Calculated properties

| Compound | Symmetry | System | Functional | Remark | Calculated band-gap energy [eV] | experiment |
|---|---|---|---|---|---|---|
| tetragonal zirconium nitride fluoride | P4/nmm, #129 | - | TPSS | - | 2.2 | - |
| monoclinic GeIn2Na2S6 | Cc, #9 | - | HSE06@PBE | - | 3.4 | band gap = 3.17 eV (powder, 298 K, UV-vis diffuse reflectance) |
| orthorhombic HfO8Ti2Zr | Cmm2, #35 | -0.5% uniaxial strain along [100] | DFT-HSE06 | - | 3.9 | - |
| hexagonal FISr | P63/mmc, #194 | - | GLLB-SC | - | 6.4 | - |
| SnZnO2 | P4mm | at 4.5 GPa | rVV10 | - | 0.9 | - |
| In3GaN4 | Cm | -1.2% biaxial strain in the (001) plane | DFT-r2SCAN | - | 0.2 | - |
| orthorhombic NRuZr | Pmn21, #31 | - | DFT-r2SCAN | - | 0.0 | - |
| monoclinic GaIn3Se4 | Pm, #6 | -3.6% uniaxial strain along [100], other dimensions held | PBE+D3(BJ) | - | 0.6 | - |
| GaSBr | Pmmn | - | GW (G₀W₀@PBE) | - | 2.4 | - |
| MgCdSSe | P3m1 | +3.6% uniaxial strain along [11-20] | GW (G₀W₀@PBEsol) | - | 2.7 | - |
| calcite lutetium orthoborate | R-3c, #167 | - | DFT-PBE | - | 4.9 | - |
| Ga5AlP6 | Cm | - | SCAN | - | 1.8 | - |
| trigonal CdS2Zn | P3m1, #156 | - | DFT-PBE | - | 1.4 | - |
| rhombohedral BaCdCl2F2 | R-3m, #166 | - | HSE06@PBE | - | 5.3 | - |
| orthorhombic GeNiPdSi | Pmn21, #31 | +4.5% biaxial strain in the (001) plane, other dimensions held | TPSS | - | 0.0 | - |
| hexagonal NbTe4W | P-6m2, #187 | -1% biaxial strain in the (0001) plane | DFT (LDA) | - | 0.0 | - |
| tetragonal NPY2 | P4/mmm, #123 | - | optB88-vdW | - | 0.0 | - |
| FeTeSe | Pmn21 | +2% biaxial strain in the (001) plane, other dimensions held | GLLB-SC | - | 0.6 | - |
| ZnBi | Pbca | +0.8% biaxial strain in the (001) plane | DFT (LDA) | - | 0.0 | - |
| tetragonal AlNaTe2 | I4/mcm, #140 | -0.5% biaxial strain in the (001) plane | DFT-PBE | - | 1.1 | - |
| rhombohedral Au4BaSb2 | R-3m, #166 | - | DFT-PBE | - | 0.0 | - |
| cubic AuCoCu2 | F-43m, #216 | - | DFT-PBE | - | 0.0 | - |
| BeCdSi2P4 | I-4 | at 12 GPa | HSE06@PBE | - | 1.8 | - |
| monoclinic Se4TaW | C2/m, #12 | +1% uniaxial strain along [001] | PBE+D3(BJ) | - | 0.0 | - |
| trigonal MoSeTe | P3m1, #156 | - | DFT-HSE06 | - | 0.3 | - |
| tetragonal Ge3Sn | P-4m2, #115 | -1% biaxial strain in the (100) plane | optB88-vdW | - | 0.0 | - |
| NaLaZr2O6 | Imm2 | - | PBE0@PBE | - | 6.3 | - |
| SnCdSSe | - | sheet, -0.8% biaxial strain in its plane | DFT-PBEsol | - | 0.4 | - |
| CdHgMg2Se4 | Pmm2 | +3% shear strain between [010] and [100] | HSE06@PBE | - | 1.7 | - |
| layered hexagonal aluminium nitride | - | +2.4% uniaxial strain along [0001], other dimensions held | SCAN | - | 3.6 | unstrained AlN (2H, P63mc): band gap = 6.2 eV (direct) |
| CuAu-I ordered As2GaIn | P-4m2, #115 | - | B3LYP | doubtful: the run may have ended in a false, metastable or unconverged electronic or spin state | 0.3 | Ga0.5In0.5As (alloy, F-43m): band gap = 0.81 eV |
| monoclinic MoS4Te4W3 | Pm, #6 | +3% uniaxial strain along [010] | DFT (LDA) | - | 0.0 | - |